First-principles data

- DyCo3O6 (Cmmm): PBE+U formation energy per atom -1.89 eV per atom
- TiMoCr2 (Fm-3m): revPBE mean density of states in a window of roughly ±0.2 eV centred on E_F 1.039 states/eV per atom, mean magnitude of the group velocity on the Fermi surface 4.081 10⁵ m/s
- Pt3Te2, isolated sheet, -2% biaxial strain in its plane: PBE ⟨d_NN⟩ 2.671 Å, thickness between the outermost atoms 5.268 Å, shortest Te–neighbor distance in the first coordination shell 2.634 Å, maximum first-shell bond length around tellurium 2.726 Å
- PbCaHfSnO6 (F-43m): MACE-MPA-0 (machine-learned potential) cell volume per atom 13.9 Å^3/atom
- CoCu3 (I4/mmm): EAM (force field) (remark: without LO-TO splitting) maximum zone-center phonon frequency (no LO-TO splitting) 289 cm⁻¹
- GaAlAsSb (R3m), -1% biaxial strain in the (10-10) plane: HSE06@PBE theoretical E_g^dir 1.017 eV
- K2BaGeO4 (I-4), at 12 GPa: WC theoretical E_g^dir 3.604 eV
- LiRuN (P63mc), +1.6% biaxial strain in the (0001) plane: PBEsol E(ε) − E(0) 8.596 meV per atom, average of the two in-plane principal stresses (tension taken as positive) 6.929 GPa
- ordered SnSe0.5Te1.5 (P-6m2): LDA cell volume per atom 28.5 Å^3/atom
- ordered Ge0.25Si0.75O2 (Cmmm), -1.6% biaxial strain in the (001) plane: TPSS cell volume per atom 8.2 Å^3/atom
- In12P6As3BiSb2 (P1): HSEsol (remark: doubtful: the step to a band edge, which was taken from another method's bands, may not hold here) theoretical band-gap energy 0.00 eV
- MoPdGe (P-62m), +3% biaxial strain in the (10-10) plane, other dimensions held: PBE mean density of states in a window of roughly ±0.2 eV centred on E_F 0.915 states/eV per atom, E(ε) − E(0) 32.97 meV per atom, average of the two in-plane principal stresses (tension taken as positive) 10.52 GPa
- SnGe6Si (R3m), -1% biaxial strain in the (11-20) plane: WC cell volume per atom 24.2 Å^3/atom
- AlSi2TaO8 (I-4m2): PBE CBM effective mass 1.31 mₑ
- ordered Ta0.5Nb0.5C (Cm), -4.5% uniaxial strain along [100]: PET-MAD-S 1.6 (machine-learned potential) cell volume per atom 11.0 Å^3/atom
- ScGe2SbS5 (P3m1): PET-OMat-S (machine-learned potential) (remark: doubtful: it includes the strain energy of another functional's geometry) formation energy per atom -0.66 eV per atom
- iron monophosphide (P6_3/mmc): MACE-MPA-0 (machine-learned potential) (remark: doubtful: it relaxed to a cell whose proportions differ from the given one's by over 8%) formation energy per atom -0.42 eV per atom [observed: FeP (Pnma): formation enthalpy -117 kJ/mol (298 K)]
- In2Ga3AlAs6 (P3m1): PBEsol cell volume per atom 24.5 Å^3/atom
- ZrW2TiSi4 (Pmm2): PBEsol cell volume per atom 15.5 Å^3/atom
- FeLa2BiO6 (R-3): PBE (remark: doubtful: so small a gap may close between the k-points) theoretical band-gap energy 0.06 eV
- InGa5N6 (Cm), +2% biaxial strain in the (001) plane: GLLB-SC orientationally averaged effective hole mass (harmonic average) 0.416 mₑ
- LiAuCuIn (F-43m): PET-OMat-S (machine-learned potential) arithmetic mean of the Voigt and Reuss shear moduli 22.55 GPa, modulus of elasticity (Hill average) 61.80 GPa, single-crystal elastic constant C11 86.40 GPa, single-crystal elastic constant C12 76.07 GPa, single-crystal elastic constant C44 52.94 GPa, VRH Poisson's ratio 0.370
- Co4NiSi10 (C2/m), -3.6% uniaxial strain along [010], other dimensions held: optB88-vdW mean density of states in a window of roughly ±0.4 eV centred on E_F 0.284 states/eV per atom, E(ε) − E(0) 14.73 meV per atom, uniaxial normal stress (compression negative) -10.31 GPa
- AlB2-type vanadium diboride: SevenNet-0 (machine-learned potential) cell volume per atom 7.9 Å^3/atom [observed: volume 7.93 Å³/atom (295 K, diffraction)]